Computed values

Formula	Symmetry	System	Functional	Remark	Result	experimental value
tetragonal rutile vanadium(IV) oxide(100)	-	9.1-Å-thick slab	r2SCAN+rVV10	-	net spin moment 0.33 μB per atom	-
rhombohedral GaAlAsSb(11-20)	R3m, No. 160	6.3-Å-thick slab	DFT-PBE	doubtful: the gap is so narrow that the bands may be crossed or inverted	theoretical band gap 0.14 eV	-
orthorhombic TiWSi4	F222, No. 22	zirconium-on-titanium substitution, 1 in every 6 substituted	AM05	-	density of states N(E) averaged over approximately EF ± 0.4 eV 0.344 states/eV per atom	-
rhombohedral Ge3Si3N8	R-3m, No. 166	-	DFT-PBEsol	-	theoretical maximum gap around the Fermi energy 1.640 eV; theoretical HOMO-LUMO gap 1.640 eV	-
CsCl-type YCu	-	-	DFT-PBE	-	volume per atom 21.1 A^3/atom	-
diamond cubic elemental silicon	-	-	DFT-PBEsol	-	compression modulus 94 GPa	bulk modulus 98 GPa (isothermal)
monoclinic InAlN2	Cm, No. 8	carbon-on-nitrogen substitution (site 4 of 6), 1 in every 18 substituted	PBE0	doubtful	theoretical maximum gap around the Fermi energy 1.601 eV	Al0.5In0.5N (alloy, wurtzite, P63mc): optical gap 2.56 eV (film, sputtered on sapphire, degenerate n-type 10^20-10^21 cm-3, Burstein-Moss shifted)
rhombohedral InGaZnO4 (indium gallium zinc oxide)	R3m, No. 160	(11-20) face, 6.7-Å-thick slab	MACE-MPA-0 (machine-learned potential)	-	γ_surf 0.98 J/m²	-
orthorhombic CoCuAl2(100)	Pmn21, No. 31	8.3-Å-thick slab	DFT-PBEsol	-	work function 4.65 eV	-
orthorhombic PdSn4(110)	Ccce, No. 68	8.6-Å-thick slab	DFT-PBE	-	γ_surf 0.50 J/m²	-
Au	Im-3m	(001) surface, 14.9 Å film	revPBE	-	work function 4.76 eV	Au (fcc, Fm-3m): work function 5.47 eV (single crystal, (001) face)
calcite-type magnesium carbonate	-	hydrogen-on-oxygen substitution, 1 in every 18 substituted	DFT-PBEsol	-	total spin moment per cell 1 Bohr magnetons; maximum spin magnetic moment on a single atom 0.327 Bohr magnetons	-
graphite (C)	P63/mmc	sheet, 4 layers	r2SCAN+rVV10	-	cleaving energy 0.42 J/m²	-
monoclinic TiSiN2O	Cm, No. 8	-	DFT-PBEsol	-	mean interatomic distance between titanium and its 4 nearest neighbouring atoms 1.923 Å	-
monoclinic BiInSe3	P21/m, No. 11	two-dimensional structure, N = 2 layers	PBE0@PBE	-	theoretical band gap 1.52 eV	BiInSe3 (alloy, R-3m): band gap 0.85 eV (film, optical)
tetragonal Cd2SSe	P-4m2, No. 115	-	DFT-r2SCAN	-	a-axis lattice constant 4.247 Å; c 6.000 Å	-
rhombohedral Li5NCl2(11-20)	R-3m, No. 166	9.0-Å-thick slab	DFT-r2SCAN	-	average nearest-neighbor distance ⟨dNN⟩ 2.118 Å; slab thickness between the outermost nuclei 7.474 Å; shortest interatomic contact 1.865 Å	-
B20 nickel monosilicide(001)	-	4.5-Å-thick slab	DFT-PBEsol	-	average nearest-neighbor distance ⟨dNN⟩ 2.270 Å; slab thickness between the outermost nuclei 2.817 Å; shortest interatomic contact 2.252 Å	-
rock-salt InSe	Fm-3m	(110) surface, 6.3 Å film	DFT-PBE	-	γ_surf 0.27 J/m²	-
RbBr	P4/mmm	neutral Br interstitial, under +1% of biaxial strain in the (001) plane, 32-atom cell	DFT (LDA)	-	total spin moment per cell 1 Bohr magnetons; maximum spin magnetic moment on a single atom 0.305 Bohr magnetons	-
tetragonal IrCuAl4	I422, No. 97	neutral iridium vacancy, cell size N_atoms = 24	DFT-PBEsol	-	density of states N(E) averaged over approximately EF ± 0.4 eV 0.388 states/eV per atom	-
orthorhombic InAlPSb	Pmm2, No. 25	neutral antimony-on-aluminum antisite, 32-atom host supercell, chemical potentials taken from the elemental phases	PET-OMat-S (machine-learned potential)	-	energy of formation 1.57 eV	-
trigonal GaAlNAs(11-20)	P3m1, No. 156	3.6-Å-thick slab	PET-OMAD-S (machine-learned potential)	-	γ_surf 0.20 J/m²	-
TiAl3-type TaGa3(100)	-	3.8-Å-thick slab	DFT-PBEsol	-	theoretical band gap 0.00 eV	-
ZB indium monoarsenide(110)	-	6.6-Å-thick slab	HSE06+D3(BJ)	-	electron affinity (EA) 4.17 eV	electron affinity 4.9 eV (single crystal, (110) face, photoelectric threshold minus gap)
orthorhombic Nb2V2CN3(100)	Imm2, No. 44	5.7-Å-thick slab	DFT-PBEsol	-	average nearest-neighbor distance ⟨dNN⟩ 1.999 Å; slab thickness between the outermost nuclei 4.339 Å; shortest interatomic contact 1.885 Å	-
InAlP2	P-4m2	(100) surface, 10.0 Å film	DFT-r2SCAN	-	average nearest-neighbor distance ⟨dNN⟩ 2.418 Å; slab thickness between the outermost nuclei 8.674 Å; shortest interatomic contact 2.319 Å	-
monoclinic AlBN2	Pm, No. 6	neutral nitrogen self-interstitial, cell size N_atoms = 32	DFT-PBEsol	-	total spin moment per cell 1 Bohr magnetons; maximum spin magnetic moment on a single atom 0.323 Bohr magnetons	-
MgCuAl2	-	(001) surface slab, thickness ~11 Å, Tl replacing the outermost Al atoms	DFT (LDA)	-	density of states N(E) averaged over approximately EF ± 0.2 eV 0.459 states/eV per atom	-
trigonal In2NP(11-20)	P3m1, No. 156	7.8-Å-thick slab	PW91	-	γ_surf 0.42 J/m²	-
hexagonal BaPtSb	P-6m2, No. 187	-	DFT-PBEsol	-	a-axis lattice constant 4.538 Å; c 4.884 Å; ρ 8.660 g/cm^3; average nearest-neighbor distance ⟨dNN⟩ 2.940 Å; shortest interatomic contact 2.620 Å	a = 4.535, c = 4.884 Å
Sr2FeH6	Fm-3m	neutral Fe interstitial, 36-atom cell	DFT-PBEsol	doubtful: the moment doesn't fit the electron count, so bands are partly filled on this k-mesh	total spin moment per cell 3.407 Bohr magnetons; maximum spin magnetic moment on a single atom 1.805 Bohr magnetons	-